Calculated properties

According to PBEsol, Mn2Au3 (I4/mmm) (+2% equibiaxial strain in (001)) has a volume per atom of 16.2 Å^3/atom.
According to r2SCAN, RuPt4NiSi4 (Amm2) has a volume per atom of 14.3 Å^3/atom.
At the r2SCAN+rVV10 level, Sr2SeI2 (P-3m1) shows a volume per atom of 38.8 Å^3/atom.
According to PBEsol, Ba2In7Sn (P-4m2) (under uniaxial strain of -0.5% in the [110] direction) has a volume per atom of 29.5 Å^3/atom.
According to r2SCAN+rVV10, W2Ru (I4/mmm) has a volume per atom of 15.2 Å^3/atom.
According to HSE06, Cs2Ca2H2Cl3F (Fmmm) has a volume per atom of 25.8 Å^3/atom.
At the r2SCAN+D3(BJ) level, C6H10ClNO2 (P-1) shows a volume per atom of 9.1 Å^3/atom.
At the HSE12s level, ZrFe6Ge4Si2 (P6/mmm) (remark: doubtful: this method may have relaxed the cell to another structure than the given one) shows a volume per atom of 14.8 Å^3/atom.
According to r2SCAN, Ga2AlAs3 (Cmc2_1) (Cmc21 configuration, 33% heteroatomic pairs) has a volume per atom of 22.8 Å^3/atom.
At the r2SCAN level, Al3BN4 (Imm2) shows a volume per atom of 9.4 Å^3/atom.
According to LDA, Ti3Cu (Pm-3m) has a volume per atom of 14.6 Å^3/atom. When Ti3Cu (P4/mmm) is measured, the volume is 15.53 Å³/atom (diffraction).
According to HSE06, Hf2Ni2AlAs (I-42d) (+1% uniaxial strain along [001]) has a volume per atom of 16.8 Å^3/atom.
At the HSE06+D3(BJ) level, Zr2S3Se (Fmm2) (under 4 GPa) shows a volume per atom of 17.3 Å^3/atom.
At the PBEsol level, AgZnPO4 (I-4) shows a volume per atom of 13.4 Å^3/atom. Measurements on AgZnPO4 (P21/c) find a volume of 14.08 Å³/atom (296 K, diffraction).
At the r2SCAN level, D023 Pd3In (-0.5% equibiaxial strain in (110)) shows a volume per atom of 16.0 Å^3/atom.
According to rMS-RPBEl, CsRb2MnO4 (I-42m) (under 1 GPa) has a volume per atom of 22.9 Å^3/atom.
At the MACE-MPA-0 (machine-learned potential) level, NaO2I (C2/c) shows a volume per atom of 18.4 Å^3/atom.
According to PBEsol, PtAg2Sn4 (C2/m) has a volume per atom of 21.9 Å^3/atom.
According to PBEsol, Ti3TaC2N2 (R-3m) (+1.5% biaxial strain in the (10-10) plane) has a volume per atom of 10.1 Å^3/atom.
At the WC level, Sr2Zn4GeSi3 (P-4m2) (+1% equibiaxial strain in (001)) shows a volume per atom of 19.4 Å^3/atom.
At the MS2 level, bcc Y (under 2 GPa) shows a volume per atom of 31.8 Å^3/atom. In the lab, Y (P63/mmc) at ambient pressure shows a volume of 33.18 Å³/atom (diffraction).
According to GFN1-xTB (tight binding), TiSSe (C2) (I212121 order) (remark: doubtful: it relaxed to a cell whose proportions differ from the given one's by over 8%) has a volume per atom of 23.3 Å^3/atom.
According to rVV10, TaPtS4 (P2/m) (under 0.5 GPa) has a volume per atom of 20.2 Å^3/atom.
According to HSE06, Ti3C2Si (P63/mmc) has a volume per atom of 11.8 Å^3/atom. When it is measured, the volume is 11.89 Å³/atom (diffraction).
At the SCAN+rVV10 level, Mn6Ge2P (P-62m) (NM calculation) shows a volume per atom of 11.0 Å^3/atom.
At the HSE06 level, BaAg2SiO3Se (Cmm2) (+2% equibiaxial strain in (100)) shows a volume per atom of 18.7 Å^3/atom.
According to PBEsol, CoAu2CuGe2 (Immm) has a volume per atom of 15.0 Å^3/atom.
According to PET-OMat-S (machine-learned potential), MgMn2Hg2Te5 (Imm2) has a volume per atom of 34.2 Å^3/atom.
According to PET-OMat-S (machine-learned potential), RuCuO3 (R-3) has a volume per atom of 10.6 Å^3/atom.
According to r2SCAN, V3Ni4 (I4/mmm) has a volume per atom of 11.6 Å^3/atom.
At the mBEEF level, Fe2Pt5Zn (I4/mmm) (spins ferromagnetic) shows a volume per atom of 13.9 Å^3/atom.
According to PBEsol, TaAg5Zn4 (P4/mmm) has a volume per atom of 15.5 Å^3/atom.